Crystal & Space group & System & Method & Remark & Result & experiment \\
\hline
zinc-blende GeSi & F$\bar{4}$3m & - & HSEsol & - & theoretical energy gap 1.12 eV & Si0.5Ge0.5 (alloy, amorphous): optical gap = 1.43 eV (film, hydrogenated a-Si,Ge:H, about 50 at.% Ge, magnetron sputtered, Tauc plot) \\
PtSe$_2$TaTe$_2$ & Pm & - & PBE & doubtful: it includes the strain energy of another functional's geometry & ΔE$_f$ -0.35 eV atom⁻¹ & - \\
NaMgSb & P4/nmm & -3.6% biaxial strain in the (001) plane & PBE & - & out-of-plane strain ε$_⊥$ for the (001) orientation 2.075 % & - \\
tantalum molybdenum silicide (Ta$_3$MoSi$_4$) & Pm & - & PBE & - & ΔE$_f$ -0.36 eV atom⁻¹ & - \\
FeCoSn$_2$ intermetallic & P6/mmm & under biaxial strain of +3.6% in the (0001) plane, other dimensions fixed & PBE & doubtful & E$_{strained}$ − E$_{unstrained}$ 36.32 meV per atom & - \\
MnFePtPd intermetallic & P4mm & - & PBE & not the ground state; doubtful: it includes the strain energy of another functional's geometry & ΔE$_f$ 0.05 eV atom⁻¹ & - \\
Mo$_3$Ni intermetallic & Pm$\bar{3}$m & - & EAM (force field) & - & v$_L$ (polycrystal) 4.000 km/s; v$_t$ (polycrystal) 1.814 km/s; Debye temperature derived from elastic moduli 242.6 K & - \\
AsIn$_2$P & Cm & - & PBEsol+D3(BJ) & - & theoretical energy gap 0.00 eV & - \\
Al$_2$O$_3$ (aluminium oxide) & R3m & - & SevenNet-0 (machine-learned potential) & - & ΔE$_f$ -2.95 eV atom⁻¹ & Al2O3 (phase not stated): formation enthalpy = -1676 kJ/mol (298.15 K) \\
Sc$_3$HfCu$_8$ intermetallic & R3m & - & LDA & - & near-Fermi-level density of states (DOS, window half-width ≈ 0.4 eV) 0.856 states/eV per atom & - \\
NbSiC2 & P3m1 & - & PET-MAD-S 1.6 (machine-learned potential) & without LO-TO splitting & highest optical phonon frequency at Γ 826 cm^-1 & - \\
hexagonal rhenium diboride & P6$_3$/mmc & under an applied pressure of 8 GPa & r2SCAN & - & near-Fermi-level density of states (DOS, window half-width ≈ 0.2 eV) 0.194 states/eV per atom; melting temperature 2742 K & ReB2 (P63/mmc) at ambient pressure: melting point = 2673 K (thermal analysis) \\
ZrSe2 & - & sheet & PBE & - & theoretical energy gap 0.53 eV & - \\
InHgO & P4/mmm & - & SevenNet-l3i5 (machine-learned potential) & doubtful: it relaxed to a cell whose proportions differ from the given one's by over 8%; without LO-TO splitting & highest optical phonon frequency at Γ 284 cm^-1 & - \\
magnesium zinc oxide (MgZnO$_2$) & R$\bar{3}$m & ε$_{biax}$ = -3% in the (0001) plane & PBE0@PBE & - & theoretical energy gap 5.39 eV & Mg0.5Zn0.5O (alloy): band gap = 4.5 eV (film) \\
CoFe$_2$ intermetallic & Fmmm & - & PBEsol & - & near-Fermi-level density of states (DOS, window half-width ≈ 0.2 eV) 0.695 states/eV per atom; mean Fermi velocity ⟨v$_F$⟩ 3.790 10⁵ m/s; spin polarization ratio near the Fermi energy -42.08 %; largest on-site spin moment 2.522 μB & - \\
fluorite titania & - & - & PBE & - & theoretical energy gap 1.12 eV & TiO2 (phase not stated): band gap = 3.1 eV (approximate) \\
CrPS$_4$ (chromium thiophosphate) & C2/m & spins antiparallel between neighbouring (110) planes & rev-vdW-DF2 & - & density 2.957 g/cc; nearest-neighbor distance averaged over all atoms 2.116 Å & CrPS4 (C2): density = 2.88 g/cm³ (directly measured density) \\
NaInClI & R3m & at 2 GPa & PBE & - & lattice constant a 4.312 Å; c-axis length 22.67 Å; density 4.096 g/cc; nearest-neighbor distance averaged over all atoms 3.005 Å & - \\
Mo2SSe3 & - & sheet & PBEsol & - & average in-plane Young's modulus of the sheet 117.9 N/m & - \\
indium gallium sulfide (InGaS$_2$) & R3m & - & HSE06@PBE & - & theoretical energy gap 1.65 eV & - \\
chalcopyrite cadmium tin arsenide & - & - & LAK & - & theoretical minimum direct band gap 0.332 eV & band gap = 0.26 eV (chalcopyrite, 298 K) \\
indium gallium telluride (In$_3$GaTe$_4$) & P3m1 & under biaxial strain of -3% in the (0001) plane, other dimensions fixed & r²SCAN+D3(BJ) & - & nearest-neighbor distance averaged over all atoms 2.723 Å; shortest center-to-vertex distance in the Ga coordination polyhedron 2.594 Å; longest Ga bond length in the first coordination shell 2.681 Å & - \\
CoPt & Pmma & - & PBEsol & - & nearest-neighbor distance averaged over all atoms 2.579 Å; lattice constant a 4.251 Å; lattice parameter b 2.669 Å; c-axis length 4.554 Å; mean distance d$_{avg}$ of the 12 nearest atoms from the Co site 2.628 Å & - \\